Calculated properties

## CN3V4 (#35)
HSE06 results
calculated band gap: 0.00 eV

## cubic GeTe (Fm-3m)
rMS-RPBEl results
calculated band gap: 0.47 eV
measured: GeTe (distorted rock salt, R3m): band gap = 0.6 eV

## Mg2Zn3SSe4 (R3m), -1.6% biaxial strain in the (10-10) plane
r²SCAN results
calculated band gap: 2.16 eV

## ordered Cd0.5Mg0.5Te (#25)
HISS results
calculated band gap: 2.65 eV